Computed values

Q: What does HSEsol give for a (100) slab of GeO4Zr (I-4m2) (7.7 Å film)?
A: The calculated band gap is 4.28 eV.

Task: estimate the PBEsol result for AlB3P4 (P-43m).
Answer: calculated band gap 0.81 eV

Task: estimate the PBEsol+D3(BJ) result for a (010) slab of AsGa3Sb2 (Imm2) (19.3 Å film).
Answer: calculated band gap 0.21 eV

Task: estimate the HSE06@PBE result for HfO3Zn (R3c).
Answer: calculated band gap 5.40 eV

Task: estimate the HSE06@PBE result for Na2NbO6Ta (R3).
Answer: calculated band gap 4.49 eV

Q: What does PBE give for the (001) surface of alpha-cristobalite-like CO2 (P41212) (5.6 Å film)?
A: The calculated band gap is 5.39 eV.

Q: What does PBE0@PBE give for a 2D slab of ordered Sb2Se0.5S2.5 (Cm) (2 layers)?
A: The calculated band gap is 1.20 eV.

Q: What does HSE06@PBE give for a (11-20) slab of rhombohedral GeSe (R3m) (9.8 Å film)?
A: The calculated band gap is 0.86 eV.
As measured, bulk GeSe (orthorhombic) has a band gap of 1.2 eV (approximate value).

Q: What does PBE0@PBE give for Cd12S9Se2Te (P31m)?
A: The calculated band gap is 2.04 eV.

Q: What does HSE06 give for a (001) slab of rutile O2Sn (9.7 Å film)?
A: The calculated band gap is 1.99 eV.
In experiments on O2Sn (P42/mnm), the band gap is 3.6 eV (n-type).

Task: estimate the r²SCAN+D3(BJ) result for BrCl2Li3 (Immm).
Answer: calculated band gap 6.55 eV

Q: What does PBE give for a (100) film of HfSi (about 14 Å thick, with Pd for the outermost Hf)?
A: The calculated band gap is 0.00 eV.

Task: estimate the PBE result for a (001) slab of CN2Zr3 (Immm) (4.9 Å film).
Answer: calculated band gap 0.00 eV

Q: What does HSE06@PBE give for a 2D slab of BiSbTe3 (R3m) (2 layers)?
A: The calculated band gap is 0.69 eV.

Q: What does PBEsol give for a slab cut parallel to the (100) plane of CoLaSi (about 8 Å thick (on the ordered crystal's own axes), with Ga for the outermost Si)?
A: The calculated band gap is 0.00 eV.

Q: What does HSE03 give for HfN2Sc (P4/mmm)?
A: The calculated band gap is 0.00 eV.

Q: What does HSE06@PBE give for a sheet of 3R-MoS2 (R3m) (1 layer)?
A: The calculated band gap is 2.30 eV.

Q: What does PBEsol give for AlInLi2O16W4 (C2)?
A: The calculated band gap is 2.87 eV.

Q: What does HSE06@PBE give for a (010) slab of AlAs3In2 (Imm2) (6.3 Å film)?
A: The calculated band gap is 0.99 eV.

Task: estimate the WC result for a (110) slab of β-GaN (11.3 Å film).
Answer: calculated band gap 1.46 eV
In the lab, bulk GaN (zincblende, F-43m) shows a band gap of 3.3 eV (low temperature).

Task: estimate the PBE result for a (111) slab of L12 Fe3Ga (8.4 Å film).
Answer: calculated band gap 0.00 eV

Task: estimate the PBEsol result for perovskite KMgF3 (Pm-3m).
Answer: calculated band gap 7.10 eV

Task: estimate the HSE06 result for Pb3S5Sn2 (C2/m).
Answer: calculated band gap 0.38 eV

Q: What does RPBE give for the (110) surface of B19 TiAu (Pmma) (6.1 Å film)?
A: The calculated band gap is 0.00 eV.

Q: What does MS2 give for Br3CsZn (P63/mmc)?
A: The calculated band gap is 3.70 eV.

Q: What does RPBE give for C2TaY (R-3m)?
A: The calculated band gap is 0.00 eV.

Task: estimate the rSCAN result for SSeZr (P-3m1).
Answer: calculated band gap 0.66 eV
Experiment gives it a band gap of 1.46 eV (single crystal, n-type, approximate).

Task: estimate the HSE06@PBE result for a sheet of Ge2SSe (P21/m) (3 layers).
Answer: calculated band gap 1.66 eV
Measurements on bulk Ge2SSe (alloy, Pnma) find a band gap of 1.38 eV (polarised absorption and photoreflectance).

Task: estimate the r²SCAN+D3(BJ) result for a sheet of 1T-VTe2 (P-3m1) (1 layer).
Answer: calculated band gap 0.00 eV

Q: What does PBE give for ordered Hf0.5Zr2.5N4 (R-3m)?
A: The calculated band gap is 0.62 eV.

Task: estimate the HSE06@PBE result for Al2LaO6Y (P4/mmm).
Answer: calculated band gap 4.87 eV

Q: What does vdW-DF-cx give for InTe (R3m)?
A: The calculated band gap is 0.16 eV.
When InTe (tetragonal TlSe-type, I4/mcm) is measured, the band gap is 0.4 eV (77 K, scanning tunnelling spectroscopy).